* hexagonal CdSe: DFT-PBEsol lattice constant a 4.307 Å, lattice constant c 7.030 Å, density 5.627 g/cm³, mean distance to the nearest neighbour 2.636 Å; vs experiment: a = 4.3 Å (hexagonal, point group 6mm, single crystal), density 5.67 g/cm³ (hexagonal)
* rock salt AgCl, at 4 GPa: DFT-PBEsol lattice constant a 5.340 Å, density 6.250 g/cm³, mean distance to the nearest neighbour 2.670 Å, shortest distance from Ag to its first shell of neighbours 2.670 Å, longest distance from Ag to its first shell of neighbours 2.670 Å, change in volume -5.844 %; vs experiment: AgCl (face centered cubic, Fm-3m) at ambient pressure: density 5.56 g/cm³; AgCl (rock salt, Fm-3m) at ambient pressure: a = 5.556 Å
* CaB₂SnO₆ (No. 148): DFT-PBEsol lattice constant a 4.877 Å, lattice constant c 16.06 Å, density 4.163 g/cm³, mean distance to the nearest neighbour 1.549 Å; vs experiment: a = 4.857, c = 16.066 Å (nordenskioldine, dolomite type), density 4.189 g/cm³ (nordenskiöldine, X-ray density from cell)
* CdTe, +2.25% biaxial strain in the (111) plane: DFT-PBEsol lattice constant a 6.529 Å, density 5.734 g/cm³, mean distance to the nearest neighbour 2.809 Å, shortest distance from Te to its first shell of neighbours 2.809 Å, longest distance from Te to its first shell of neighbours 2.834 Å, strain normal to the (111) plane -1.804 %; vs experiment: unstrained CdTe (F-43m): density 5.849 g/cm³; unstrained CdTe (β, cubic, F-43m): a = 6.48 Å
* α-CuGaO₂, +2% biaxial strain in the (0001) plane: DFT-PBEsol lattice constant a 3.033 Å, lattice constant c 17.00 Å, density 6.080 g/cm³, mean distance to the nearest neighbour 1.884 Å, shortest distance from O to its first shell of neighbours 1.842 Å, longest distance from O to its first shell of neighbours 2.012 Å; vs experiment: unstrained CuGaO2 (3-layer polytype, R-3m): a = 2.97, c = 17.17 Å (powder); unstrained CuGaO2 (R-3m): density 6.034 g/cm³ (X-ray)
* gamma-MoC (No. 187), at 20 GPa: DFT-PBEsol lattice constant a 2.840 Å, lattice constant c 2.770 Å, density 9.267 g/cm³, mean distance to the nearest neighbour 2.146 Å, shortest distance from C to its first shell of neighbours 2.146 Å, longest distance from C to its first shell of neighbours 2.146 Å; vs experiment: MoC (simple hexagonal, P-6m2) at ambient pressure: a = 2.904, c = 2.815 Å; MoC (γ, hexagonal, P-6m2) at ambient pressure: density 8.65 g/cm³
* rock-salt LaSb (Fm-3m): DFT-PBEsol lattice constant a 6.450 Å, density 6.453 g/cm³, mean distance to the nearest neighbour 3.225 Å, mean distance from Sb to its 6 nearest neighbours 3.225 Å; vs experiment: a = 6.49 Å (rock salt)
* GaBPSb (No. 156), at 6 GPa: DFT-PBEsol lattice constant a 3.667 Å, lattice constant c 6.158 Å, density 5.401 g/cm³, mean distance to the nearest neighbour 2.111 Å, shortest distance from P to its first shell of neighbours 1.953 Å, longest distance from P to its first shell of neighbours 1.953 Å
* GaAs, at 6 GPa: DFT-PBEsol lattice constant a 5.525 Å, density 5.698 g/cm³, mean distance to the nearest neighbour 2.392 Å, shortest distance from Ga to its first shell of neighbours 2.392 Å, longest distance from Ga to its first shell of neighbours 2.392 Å, change in volume -7.078 %; vs experiment: GaAs (F-43m) at ambient pressure: a = 5.653 Å (300 K); GaAs (cubic, F-43m) at ambient pressure: density 5307 kg/m³ (single crystal)
* tetragonal LaC2 (I4/mmm), at 8 GPa: DFT-PBEsol lattice constant a 3.787 Å, lattice constant c 6.430 Å, density 5.867 g/cm³, mean distance to the nearest neighbour 1.717 Å, shortest distance from C to its first shell of neighbours 1.291 Å, longest distance from C to its first shell of neighbours 1.291 Å; vs experiment: LaC2 (C11, CaC2 type, I4/mmm) at ambient pressure: a = 3.92, c = 6.55 Å; LaC2 (tetragonal, I4/mmm) at ambient pressure: density 5.29 g/cm³ (298 K)
* BaCO₃ (No. 160), +3% uniaxial strain along [0001]: DFT-r2SCAN lattice constant a 5.334 Å, density 4.321 g/cm³, mean distance to the nearest neighbour 1.583 Å, shortest distance from O to its first shell of neighbours 1.294 Å, longest distance from O to its first shell of neighbours 1.294 Å; vs experiment: unstrained BaCO3 (witherite, Pnma): density 4.2865 g/cm³
* Ca₂AsI (No. 166): DFT-PBEsol lattice constant a 4.334 Å, lattice constant c 22.05 Å, density 3.916 g/cm³, mean distance to the nearest neighbour 3.004 Å; vs experiment: a = 4.397, c = 22.29 Å (diffraction)
* Ta2NbN3 (R32), +3.6% biaxial strain in the (0001) plane: DFT-r2SCAN lattice constant a 5.284 Å, lattice constant c 8.557 Å, density 11.96 g/cm³, mean distance to the nearest neighbour 2.257 Å, shortest distance from N to its first shell of neighbours 2.254 Å, longest distance from N to its first shell of neighbours 2.274 Å
* hcp Mg: DFT-PBEsol lattice constant a 3.170 Å, lattice constant c 5.174 Å, density 1.793 g/cm³, mean distance to the nearest neighbour 3.169 Å, mean distance from Mg to its 12 nearest neighbours 3.169 Å; vs experiment: a = 3.209, c = 5.209 Å (hcp), density 1.74 g/cm³ (cast)
* BaAuSb (No. 194): DFT-PBEsol lattice constant a 4.749 Å, lattice constant c 9.220 Å, density 8.413 g/cm³, mean distance to the nearest neighbour 3.022 Å; vs experiment: a = 4.75, c = 9.327 Å (synchrotron powder X-ray diffraction)
* B₂NP (No. 38), -3% uniaxial strain along [100]: PBE+D3(BJ) lattice constant a 2.785 Å, lattice constant b 3.266 Å, lattice constant c 9.014 Å, density 2.698 g/cm³, mean distance to the nearest neighbour 1.547 Å, shortest distance from P to its first shell of neighbours 1.825 Å